(101)-oriented gamma-CuTi surface [P4/nmm, No. 129], thickness t = 13.8 Å by r2SCAN meta-GGA => work function 4.39 eV
TaVC2 [R-3m], Mo substituting for Ta, 1 in 7 by r2SCAN meta-GGA => substitution energy 1.41 eV
ZrO$_2$ [P4$_2$/nmc, No. 137], niobium substituting for zirconium, on 1 of 8 sublattice sites by GGA-PBE (remark: doubtful: it includes the strain energy of another functional's geometry) => substitution energy 3.32 eV
zinc-blende GaP [F-43m], (110) surface, 9.7 Å film by r2SCAN meta-GGA => ionization potential 5.56 eV [observed: ionisation energy 5.95 eV ((110) face)]
TaIrCo2 [P4/mmm] by WC => density of states within about 0.4 eV of the Fermi level 0.844 states/eV per atom
Bi₄SSeTe₄ [#12], free-standing 2D crystal, 1-layer by DFT-LDA => electron affinity 4.72 eV
MoZrS$_4$ [P$\bar{6}$m2, No. 187], phosphorus substituting for sulfur (next to 3 Mo), on 1 of 16 sublattice sites by DFT-LDA (remark: doubtful: it includes the strain energy of another functional's geometry) => substitution energy 1.56 eV
Nb$_5$SbO$_6$ [I4/mmm, No. 139] by GGA-PBE (remark: doubtful: it includes the strain energy of another functional's geometry) => energy of formation -1.75 eV per atom
rock-salt CdO by CHGNet 0.3.0 (machine-learned potential) => longitudinal speed of sound in a polycrystal 4.371 km/s, transverse speed of sound in a polycrystal 2.082 km/s, elastic Debye temperature 291.8 K [observed: Debye temperature 415 K (cubic)]
AlOCl [Pmmn, No. 59], 2D slab, thickness of 3 layers by PBE+D3 => computed smallest direct gap 6.003 eV
Cd$_2$SeTe [R3m, No. 160], iodine substituting for selenium, on 1 of 7 sublattice sites by GGA-PBE => lattice constant a 4.598 Å, lattice constant c 22.33 Å, mean distance from the doped site to its 4 nearest neighbours 3.129 Å, change in volume per atom 3.520 %
SnO2 [P42/nmc] by RPBE => computed band gap 0.81 eV [observed: SnO2 (rutile, P42/mnm): band gap 3.5 eV]
(001)-oriented tetragonal WSi$_2$ surface, thickness t = 3.9 Å by optB88-vdW (remark: doubtful: it includes the strain energy of another functional's geometry) => surface energy 2.36 J/m²
SnTaS$_2$Se$_2$ [Pm, No. 6] by PBE+D3(BJ) => energy of formation -0.67 eV per atom
(010)-oriented BiSrBa surface [Imm2, No. 44], thickness t = 10.6 Å by GGA-PBE => mean distance to the nearest neighbour 3.486 Å, distance between the film's outermost nuclei 9.631 Å, shortest distance between two atoms 3.295 Å
AuAsP$_2$Se$_7$ [C2, No. 5], 2D slab, 1-layer slab by PBE+D3(BJ) (remark: doubtful) => hole mass (harmonic mean over directions) 0.617 m_e